crystal & symmetry & case & theory & remark & atomic volume [A^3/atom] & experimental value \\
\hline
MoHfO$_4$F$_2$ & Pmmm, no. 47 & - & RPBE & - & 16.2 & - \\
VTaO$_5$ & I4mm, no. 107 & under 8 GPa & PET-OMAD-S (machine-learned potential) & - & 16.1 & VTaO5 (Pnma) at ambient pressure: volume = 16.19 Å³/atom (diffraction) \\
orthorhombic Br$_2$Cs$_4$FH & Cmmm & biaxially strained by -1.2% in the (010) plane & CHGNet 0.3.0+D3(BJ) (machine-learned potential) & - & 36.0 & - \\
rock-salt PbTe & Fm-3m & - & GGA-PBEsol & - & 33.4 & volume = 33.61 Å³/atom (298 K, diffraction) \\
Sn$_4$KP$_3$O$_{12}$ & R3c, no. 161 & -2.4% biaxial strain parallel to (0001) & SevenNet-l3i5 (machine-learned potential) & doubtful: this method may have relaxed the cell to another structure than the given one & 17.9 & unstrained Sn4KP3O12 (R3c): volume = 16.74 Å³/atom (293 K, diffraction) \\
Nb$_3$Mg & Pm-3n, no. 223 & +1% biaxial strain parallel to (001) & GGA-PBEsol & - & 17.9 & - \\
WReS2Se2 & P-6m2 & at 2 GPa & optB88-vdW & - & 19.2 & - \\
La3TiSc2O9 & Cmmm & - & GGA-PBEsol & - & 12.8 & - \\
calcite-type ScBO3 & R-3c & -1% biaxial strain in the (11-20) plane & GGA-PBE & - & 10.2 & unstrained ScBO3 (R-3c): volume = 9.93 Å³/atom (diffraction) \\
h-MgO & P6$_3$/mmc, no. 194 & under 12 GPa & DFT-LDA & - & 10.0 & MgO (Fm-3m) at ambient pressure: volume = 9.34 Å³/atom (diffraction) \\
ZrHfCo$_4$Si$_4$ & C2/m, no. 12 & - & r2SCAN meta-GGA & - & 13.2 & - \\
CuNiCo$_{10}$ & P3m1, no. 156 & +0.8% biaxial strain parallel to (0001) & EAM (force field) & - & 11.3 & - \\